First-principles data

Q: What does HSE06@PBE give for the beta-Ga2O3 (100) surface (No. 12) (5.9 Å thick film)?
A: The VBM depth below vacuum is 8.33 eV.

Q: What does PBEsol+D3(BJ) give for the (100) surface of α-cristobalite GeO2 (P41212) (5.0 Å film)?
A: The VBM depth below vacuum is 8.42 eV.

Q: What does DFT (r2SCAN) give for the monoclinic Co1 In2 Na3 O6 (010) surface (No. 12) (4.7 Å thick film)?
A: The VBM depth below vacuum is 3.87 eV.

Task: estimate the hybrid DFT (HSE06) result for Cl_{O} in a sheet of Mg1 O3 Ti1 (site fraction 1/18) (remark: doubtful).
Answer: VBM depth below vacuum 3.29 eV

Task: estimate the DFT-PBEsol result for a sheet of MgSn3O4 (remark: doubtful).
Answer: VBM depth below vacuum 5.39 eV

Task: estimate the DFT (LDA) result for the orthorhombic Hf1 O2 (100) surface (No. 29) (10.5 Å thick film).
Answer: VBM depth below vacuum 7.40 eV

Task: estimate the PBE+D3(BJ) result for the tetragonal Cd1 F1 Sb1 Sr1 (100) surface (No. 129) (4.4 Å thick film).
Answer: VBM depth below vacuum 3.59 eV

Q: What does DFT-PBEsol give for the monoclinic ordered ScSbSe0.5Te2.5 (010) surface (No. 8) (6.0 Å thick film)?
A: The VBM depth below vacuum is 4.95 eV.

Q: What does PBE+D3 give for a (010)-oriented surface of demicheleite-(I) (BiSI) (4.2 Å thick film)?
A: The VBM depth below vacuum is 6.07 eV.
In experiments on BiSI (Pnma), the ionisation energy is 6.1 eV (approximate; BiOI contamination observed on sample surface).

Task: estimate the DFT-PBE result for the rhombohedral Ge2 Pb1 Si1 (11-20) surface (No. 160) (4.2 Å thick film).
Answer: VBM depth below vacuum 4.55 eV

Task: estimate the HSE06@PBE result for the (110) surface of stishovite (SiO2) (P42/mnm) (6.0 Å film).
Answer: VBM depth below vacuum 9.50 eV
Measurements on SiO2 (amorphous) find an ionisation energy of 9.4 eV.

Task: estimate the DFT-PBE result for the (11-20) surface of InAlPSb (P3m1) (6.4 Å film).
Answer: VBM depth below vacuum 4.92 eV

Task: estimate the PBE0@PBE result for the trigonal ordered Ga0.75Al0.25N (11-20) surface (No. 156) (6.3 Å thick film).
Answer: VBM depth below vacuum 7.13 eV

Task: estimate the DFT-PBEsol result for the trigonal Au1 In1 Te2 (11-20) surface (No. 156) (4.5 Å thick film).
Answer: VBM depth below vacuum 5.32 eV

Task: estimate the PBE+D3(BJ) result for an isolated sheet of monoclinic Bi1 Cl4 Li1 (No. 12) (1-layer slab).
Answer: VBM depth below vacuum 7.47 eV

Task: estimate the PBE+rVV10L result for an isolated sheet of 3R-WS2 (No. 160) (2 monolayers) (remark: doubtful).
Answer: VBM depth below vacuum 5.35 eV
Experimentally, WS2 (R3m) has an ionisation energy of 5.74 eV (film, 1 layer).